antipolar orthorhombic hafnium oxide; GGA-PBEsol; lattice constant a 5.135 Å; lattice constant b 5.249 Å; lattice constant c 10.07 Å; density 10.30 g/cm³; mean distance to the nearest neighbour 2.082 Å; shortest distance from Hf to another atom 2.041 Å [measured: a = 5.06, b = 10.017, c = 5.228 Å (diffraction, on the paper's own axes); HfO2 (phase not stated): density = 10.01 g/cm³]
ordered In0.5Al0.5B2N3 [P3m1]; PET-OMat-S (machine-learned potential) (remark: without LO-TO splitting); top optical phonon 1198 cm⁻¹
lead zirconate (PbZrO3) [Amm2], +1% biaxial strain in the (001) plane; MACE-MPA-0 (machine-learned potential); energy relative to the unstrained cell 2.307 meV/atom; mean in-plane stress, positive in tension 2.396 GPa
ordered Ga0.5Al0.5N [P3m1], +1.5% biaxial strain in the (0001) plane; HSE06@PBE; calculated smallest direct gap 3.986 eV
ordered Hf0.25Ti0.75O2 [Cmmm], -0.75% biaxial strain in the (010) plane; GFN1-xTB (tight binding); hole mass (harmonic mean over directions) 0.831 m_e; energy relative to the unstrained cell 1.391 meV/atom; mean in-plane stress, positive in tension -3.075 GPa
Pt2Si [I4/mmm], +1.2% biaxial strain in the (110) plane; vdW-DF (remark: doubtful: the differences between the cells may be largely numerical noise or rounding; without LO-TO splitting); top optical phonon 281 cm⁻¹
ordered Ga0.4Al0.6Sb0.2As0.8 [I-4m2]; LDA; hole mass (harmonic mean over directions) 0.148 m_e
half-Heusler HfCoBi; GGA-PBEsol; calculated smallest direct gap 1.438 eV